{"compound": "La4Y2O9", "space_group": "C2/m, monoclinic", "method": "r2SCAN", "bulk modulus [GPa]": 136}
{"compound": "Er2Mn2O7 pyrochlore", "method": "r2SCAN+U", "remark": "4f moments left out", "magnetic moment [μB per atom]": 0.55, "lab value": "saturation moment per atom 1.718 μB (polycrystal, 2 K, magnetisation to 7 T)"}
{"compound": "Co15Ni2Pd", "space_group": "P-31m", "method": "r2SCAN", "bulk modulus [GPa]": 211}
{"compound": "SrO2", "space_group": "R-3", "method": "r2SCAN", "volume [Å³ per atom]": 20.9, "lab value": "SrO2 (I4/mmm): volume 13.76 Å³/atom (diffraction)"}
{"compound": "YMgPTe", "space_group": "Pnma, orthorhombic", "method": "HSE06", "calculated band gap [eV]": 0.93}
{"compound": "La2CuSiN4", "space_group": "P-1", "method": "r2SCAN", "volume [Å³ per atom]": 15.2}
{"compound": "GeIr2O6", "space_group": "P21/c", "method": "r2SCAN", "volume [Å³ per atom]": 10.2}
{"compound": "Mg3HgO4", "space_group": "Pmn21, orthorhombic", "method": "AFQMC on cohesion (against r2SCAN)", "correction by AFQMC to the cohesive energy [eV per atom]": -0.03}
{"compound": "AlB2-type MnB2(11-23) surface", "method": "r2SCAN", "surface energy [J/m²]": 2.14}
{"compound": "SmCr2Si2", "space_group": "I4/mmm, tetragonal", "system": "double counting: fixed, bands: r2scan, kelvin: 600", "method": "r2SCAN+DMFT at 600 K with a fixed double counting, paramagnetic", "remark": "4f levels left out; 4f moments left out", "paramagnet's gap by DMFT [eV]": 0.0, "paramagnet's largest lasting local moment along one axis by DMFT [μB]": 0.97, "largest instantaneous local moment along one axis by DMFT [μB]": 2.19}
{"compound": "SrZnGa2S5", "space_group": "P212121", "method": "r2SCAN", "calculated band gap [eV]": 2.95}
{"compound": "Mg8Co3Cu5Sb8", "space_group": "R3m, rhombohedral", "system": "double counting: fixed, bands: pbesol, kelvin: 600", "method": "PBEsol+DMFT at 600 K with a fixed double counting", "magnetic ions' share of the states at the poorer edge of the gap by DMFT, taken as 0 if there is no gap or a wide band sets it [%]": 0.00}
{"compound": "Ru2WO6", "space_group": "P21/c, monoclinic", "method": "r2SCAN", "magnetic moment [μB per atom]": 0.22}
{"compound": "MnOs2O6", "space_group": "P42/mnm, tetragonal", "method": "HSE06", "formation energy [eV per atom]": -1.19}
{"compound": "Mg2CrAu", "space_group": "P4/mmm, tetragonal", "method": "r2SCAN", "formation energy [eV per atom]": -0.24}
{"compound": "Ba2HfReN5", "space_group": "Imma, orthorhombic", "method": "r2SCAN", "volume [Å³ per atom]": 16.9}
{"compound": "Cu2Zn2O3", "space_group": "Cmc21, orthorhombic", "method": "r2SCAN", "formation energy [eV per atom]": -1.06}
{"compound": "Mg2O", "space_group": "P-3m1, trigonal", "method": "r2SCAN", "formation energy [eV per atom]": -1.95}
{"compound": "uzonite (As4S5)", "method": "HSE06", "calculated band gap [eV]": 2.52}
{"compound": "Al(PF6)3", "space_group": "R32, rhombohedral", "method": "r2SCAN+rVV10", "volume [Å³ per atom]": 11.7}
{"compound": "Ba2HfTiS6", "space_group": "P21/c, monoclinic", "method": "r2SCAN", "electronic permittivity by r2SCAN": 11.02}
{"compound": "chalcopyrite BeSiP2", "method": "HSE06", "calculated least direct gap [eV]": 1.87}
{"compound": "GaMoO4", "space_group": "I41/a, tetragonal", "method": "r2SCAN", "shear modulus [GPa]": 82.4, "Young's modulus [GPa]": 225}
{"compound": "Sc2SbS7", "space_group": "C2, monoclinic", "method": "r2SCAN+rVV10", "magnetic moment [μB per atom]": 0.00}